DFT results

Pt₃B in Imma
functional: r2SCAN meta-GGA
B_0: 194 GPa

Hg₆Sm₇Si₂ in P2/m
functional: the Hubbard-I limit (on PBEsol, with multiplets scaled to measurement)
position of the empty 4f level relative to E_F: 0.59 eV
lanthanide valence in the Hubbard-I approximation: 3

orthorhombic Cu2GeSe3 in Imm2
functional: r2SCAN meta-GGA
crystal density: 5.60 g/cm³
decomposition energy (negative if stable): 12 meV per atom
crystal binding energy relative to isolated atoms: 3.50 eV per atom
experimental value: density = 5.57 g/cm³

Cd₃Au₂RhHo₃ in P6̄2m, element: H
functional: r2SCAN meta-GGA
average binding energy of inserted H: 0.24 eV

Be₂Tl₃Br₁₁ in R32
functional: r2SCAN+rVV10
atomic volume: 28.6 Å³ per atom

AlAuMg in Pnma
functional: r2SCAN meta-GGA
G-modulus: 29.7 GPa
Young's modulus: 81 GPa

orthorhombic MnYO₃
functional: r2SCAN+U+rVV10
crystal density: 5.65 g/cm³
decomposition energy (negative if stable): -50 meV per atom
experimental value: MnYO3 (hexagonal, P63cm): density = 5.14 g/cm³ (single crystal)

TlBO₃ in C2/c
functional: r2SCANh
computed band gap E_g: 2.41 eV

Bi₂NiU in P4/nmm
functional: r2SCAN meta-GGA
maximum local magnetic moment: 2.51 μB
magnetization: 0.00 T
Fermi-level spin polarization magnitude: 0.0 %
energy gain of the FM state over the most stable alternative spin configuration: -26 meV per magnetic atom

TlKCs₂F₆ in Fm3̄m
functional: HSE06 hybrid DFT
computed band gap E_g: 5.85 eV

Co₃Mn₂Y in P6/mmm
functional: r2SCAN meta-GGA
crystal density: 6.96 g/cm³
crystal binding energy relative to isolated atoms: 4.21 eV per atom
total DOS at the Fermi energy: 0.63 per eV per atom

InAg₂Tm in Fm3̄m
functional: DFT (PBE)
ΔH_f: -0.36 eV per atom